LaTe3 [P21/m], (001) surface by r²SCAN+D4 => workfunction 5.73 eV; vs experimental value: LaTe3 (Cmcm): work function = 4.7 eV (film, 20 nm, (010) face, Kelvin probe force microscopy immediately after exfoliation)
Ti4CoBe3 [R-3m], (02-21) surface by DFT-r2SCAN => workfunction 3.73 eV
Sn$_2$SbSe$_6$ [#162], (0001) surface by r²SCAN+rVV10 => workfunction 5.56 eV
Ni$_2$CuZn$_2$Si [#123], (102) surface, ISPIN = 1 by DFT-PBEsol => workfunction 4.70 eV
CuHgCdTe3 [C2/m], (11-8) surface by r²SCAN+rVV10 => workfunction 5.02 eV
antiperovskite Fe3InN [Pm-3m], (111) surface by DFT-r2SCAN => workfunction 4.78 eV
rock-salt ScO, (311) surface by DFT-r2SCAN => workfunction 2.86 eV
YRu2 [P63/mmc], (11-22) surface by DFT-r2SCAN => workfunction 3.62 eV
Mn$_2$Ni$_3$Si [#194], (21$\bar{3}$0) surface by DFT-r2SCAN => workfunction 4.20 eV
Ba$_2$NbO$_4$ [#139], (001) surface by r²SCAN+rVV10 => workfunction 2.43 eV
Mn$_7$Si$_2$B$_6$ [#119], (001) surface by DFT-r2SCAN => workfunction 4.22 eV
Zr$_2$NbGe$_2$ [#71], (110) surface by DFT-r2SCAN => workfunction 3.82 eV
HfTi$_2$N$_3$ [#71], (001) surface by DFT-r2SCAN => workfunction 2.53 eV
Fe6CoGe [R-3m], (01-18) surface by DFT-r2SCAN => workfunction 4.74 eV
Ru$_2$PtGa$_3$ [#65], (010) surface by DFT-r2SCAN => workfunction 4.74 eV
Nb$_2$S [#129], (001) surface by r²SCAN+rVV10 => workfunction 4.17 eV
Ni12Cu2Al13Ge2 [P-3m1], (0001) surface, no spin by DFT-r2SCAN => workfunction 5.01 eV
NdPtSb [F-43m], (100) surface by DFT-r2SCAN => workfunction 3.66 eV
Ta$_4$Ni$_2$Rh$_3$Ir$_7$ [#115], (114) surface, ISPIN = 1 by DFT-r2SCAN => workfunction 5.21 eV
MgNiGa$_2$ [#63], (170) surface, ISPIN = 1 by r²SCAN+rVV10 => workfunction 3.87 eV
Sc$_4$GeS$_2$ [#63], (130) surface by r²SCAN+rVV10 => workfunction 3.52 eV
CoAl3 [P63/mmc], (11-26) surface, no spin by DFT-r2SCAN => workfunction 4.51 eV
CoAl6 [Cmcm], (111) surface, no spin by DFT-r2SCAN => workfunction 4.16 eV
MnFe [#51], (100) surface by DFT-r2SCAN => workfunction 4.43 eV
LaAlSi$_2$ [#164], (01$\bar{1}$2) surface by DFT-r2SCAN => workfunction 3.48 eV
Zr$_2$InC [#63], (010) surface by DFT-r2SCAN => workfunction 4.59 eV
Rb$_2$BaAu$_4$ [#71], (001) surface by DFT-r2SCAN => workfunction 1.62 eV
Au3Al8 [Cmmm], (041) surface by DFT-r2SCAN => workfunction 4.26 eV
HfCoGa$_5$ [#123], (112) surface, ISPIN = 1 by DFT-r2SCAN => workfunction 4.58 eV
Rh$_2$RuS$_4$ [#12], (13$\bar{1}$) surface by r²SCAN+rVV10 => workfunction 5.18 eV
full-Heusler ScCo$_2$Ge, (110) surface by DFT-r2SCAN => workfunction 3.90 eV
LaNi$_2$Ir$_3$ [#191], (11$\bar{2}$1) surface, ISPIN = 1 by DFT-PBEsol => workfunction 4.47 eV